DFT results

TiCo$_2$Sn [P4/mmm], under biaxial strain of -0.5% in the (001) plane by DFT-r2SCAN => lattice constant a 3.082 Å, lattice constant c 5.965 Å, density 8.336 g/cm³, mean distance to the nearest neighbour 2.609 Å, shortest distance from Ti to its first shell of neighbours 2.576 Å, longest distance from Ti to its first shell of neighbours 2.576 Å [experiment: unstrained TiCo2Sn (AlCu2Mn type, Fm-3m): density = 8.49 g/cm³ (X-ray density)]
KNaTl2Cl8 [I-4], -3% uniaxial strain along [100] by DFT-r2SCAN (remark: doubtful) => hole mass (harmonic mean over directions) 1.952 m_e
LiLu2NbO6 [P21/c], -1.6% biaxial strain in the (010) plane by DFT-HSE06 => calculated smallest direct gap 5.292 eV, energy relative to the unstrained cell 3.130 meV/atom, mean in-plane stress, positive in tension -2.704 GPa
potassium oxide (K$_2$O) [R$\bar{3}$m] by rev-vdW-DF2 => volume 24.5 Å³/atom [experiment: K2O (Fm-3m): volume = 22.22 Å³/atom (diffraction)]